Calculated properties

| Crystal | Space group | System | observed | Method | Volume [Å³ per atom] |
|---|---|---|---|---|---|
| Bi2Sb2S3 | R-3m | - | - | r²SCAN+rVV10 | 28 |
| Co2Mo5N8 | P2/c | - | - | r2SCAN | 10 |
| HfSiF8 | Pca21 | - | - | r²SCAN+rVV10 | 13 |
| Co4Si3 | Cmcm | - | - | r2SCAN | 12 |
| BaTi5Al3 | P4/nmm | - | - | r2SCAN | 22 |
| vanadium mononitride | P63/mmc | - | VN (Fm-3m): volume 8.77 Å³/atom (diffraction) | r2SCAN | 8 |
| GaSiAsTe | P3m1 | spin-restricted | - | r2SCAN | 28 |
| SrO | R3m | - | SrO (Fm-3m): volume 17.19 Å³/atom (298 K, diffraction) | r²SCANh | 18 |
| CuSn2As2 | R-3m | - | - | rev-vdW-DF2 | 23 |
| AgHg2InTe4 | P-42m | - | - | HSEsol | 33 |
| Cu4WSe5 | P3 | - | - | r²SCAN+rVV10 | 19 |
| BaSrZrO4 | C2/m | - | - | r2SCAN | 16 |
| Sr3VSb3 | C2/m | - | - | HSE06 | 36 |
| TlFeO2 | P21 | - | - | r²SCAN+rVV10 | 17 |
| Ca3LaGaSb4 | Immm | - | - | r2SCAN | 31 |
| AcMnN2 | Pmmn | - | - | r2SCAN | 15 |